Computed values

| Formula | Symmetry | System | Theory | Remark | Result | experiment |
|---|---|---|---|---|---|---|
| C3H7NO2 | P-1 | at 2 GPa | DFT-LDA | - | m_e* 2.79 m0 | - |
| Fe3Si4 | C2/m | spins alternating (010) planes | BEEF-vdW | - | volume per atom 13 A^3/atom | - |
| Cu3CoSc4 | P4/mmm | -3.6% biaxial strain in the (001) plane, other dimensions held | GGA-PBEsol | doubtful | magnetic moment 0.0 μB per atom | - |
| C10H8N6 | P21 | at 1 GPa | rVV10 | - | m_e* 5.87 m0 | - |
| CoV3 | Pm-3n | -3% uniaxial strain along [001] | PET-OMAD-S (machine-learned potential) | - | strain energy 10.75 meV atom⁻¹; uniaxial stress (+ tensile, − compressive) -9.719 GPa | - |
| iron diboride | P6/mmm | - | GGA-PBEsol | - | ρ 6.030 g/cm³; mean nearest-neighbour distance 1.902 angstrom; cell length a 3.032 angstrom; unit-cell parameter c 2.678 angstrom; ⟨d_NN⟩ (Fe site, 12-fold coordination) 2.204 angstrom | a = 3.045, c = 3.035 Å (diffraction) |
| Mg2AuInS4 | I-42m | +2% biaxial strain in the (001) plane | PBE0-1/3 | - | calculated direct band gap 3.446 eV | - |
| InAlAs2 | P3m1 | -1% biaxial strain in the (11-20) plane | GGA-PBEsol | - | min. optical phonon freq. at Γ (imag. as negative) 48.34 1/cm | - |